1. CuGa2Se3I in Cm: HSE06 theoretical Eg^dir 1.62 eV
2. Ag1 Au1 Ra1 in Pmmm, orthorhombic: r2SCAN D_calc 9.58 g/cm3, formation energy with respect to competing phases 9 meV per atom, atomisation energy per atom 3.10 eV atom⁻¹, total density of states (TDOS) at EF 0.32 per eV per atom
3. matlockite (PbClF): HSE06 theoretical band-gap energy 4.5 eV; vs experimental value: band gap = 5.2 eV (single crystal, reflection spectroscopy)
4. Pb3TiO6 in R3: r2SCAN (remark: without LO-TO splitting) maximum zone-center phonon frequency (no LO-TO splitting) 641 cm^-1
5. Ru1 Se1 Sn1 in Pmn2_1, orthorhombic: r2SCAN+rVV10 formation energy from the elements -0.4 eV atom⁻¹
6. Cl1 F6 H1 K2 in C2/m, monoclinic: HSE06 theoretical band-gap energy 6.0 eV
7. LiInSe2 in R-3m: derived from perturbation theory for the dielectric response (r2SCAN) highest principal index of refraction 2.79, average In BEC 3.47 e
8. Tl2SrSe2 in R-3m: r2SCAN+rVV10 effective mass of electrons 0.47 mₑ